Calculated properties

AlB3N2P2 (P3m1, No. 156) / GLLB-SC / calculated band gap 0.25 eV
monoclinic hafnia / DFT (PBE) / shear modulus (Hill average) 98.79 GPa / Young's modulus (Hill average) 255.2 GPa / Poisson's ratio (Hill average) 0.292 / longitudinal speed of sound in a polycrystal 5.801 km/s / transverse speed of sound in a polycrystal 3.146 km/s [experimental value: shear modulus = 109.2 GPa (powder, sonic resonance at room temperature), Young's modulus = 240 GPa (monoclinic, 298 K); HfO2 (phase not stated): Poisson's ratio = 0.2]
Nb4C3N (Pm-3m, No. 221) / SevenNet-0 (machine-learned potential) / formation energy -0.65 eV per atom
S (P3221) / DFT (PBE) / bulk modulus 6 GPa [experimental value: S (orthorhombic, Fddd): bulk modulus = 7.7 GPa]
Cd7ZnS4Te4 (R3m) / Stillinger-Weber (force field) (remark: without LO-TO splitting) / highest zone-center phonon frequency 434 cm⁻¹
MgZnSiGeO6 (R3), -1.5% biaxial strain in the (0001) plane / DFT (PBE) (remark: doubtful) / hole mass (harmonic mean over directions) 2.966 m_e
SnO (stannous oxide), two-dimensional crystal, uniaxially strained by +1.5% along a shortest lattice vector / LDA (VWN) / calculated band gap 2.95 eV
In2MnFeO6 (P-6m2, No. 187), +2.25% shear deformation between [0001] and [1-100] / DFT (PBE) (remark: doubtful) / density of states within about 0.2 eV of the Fermi level 0.129 states/eV per atom / spin polarisation near the Fermi level -21.45 %
H2O (water) (C2221, No. 20) / PBE+D3(BJ) / formation energy -1.04 eV per atom [experimental value: H2O (ice, P63/mmc): formation enthalpy = -292.72 kJ/mol (298 K)]
ZrTi3N4 (C2/m, No. 12), +1% biaxial strain parallel to (010) / GFN1-xTB (tight binding) / volume 9.5 Å³ per atom
SiP2O7 (silicon pyrophosphate) (P21/c, No. 14) / MACE-MPA-0+D3(BJ) (machine-learned potential) / formation energy -2.47 eV per atom
GaS (P-6m2), on the lattice of GaSe / r2SCAN+D3(BJ) / mean electron effective mass 0.20 electron masses
InAlSb2 (P3m1, No. 156) / DFT (PBEsol) / mean electron effective mass 0.06 electron masses
NbW (Pm-3m) / SCAN / volume 16.6 Å³ per atom
CdZn2In2O6 (R3m, No. 160), +1.6% biaxial strain parallel to (11-20) / SevenNet-l3i5 (machine-learned potential) / energy relative to the unstrained cell 3.568 meV/atom / mean in-plane stress, positive in tension 2.561 GPa
rock-salt indium(III) nitride, initial space group Pmmn / PET-OMAD-S (machine-learned potential) / formation energy 0.15 eV per atom [experimental value: InN (wurtzite, P63mc): formation enthalpy = -21 kJ/mol (298 K)]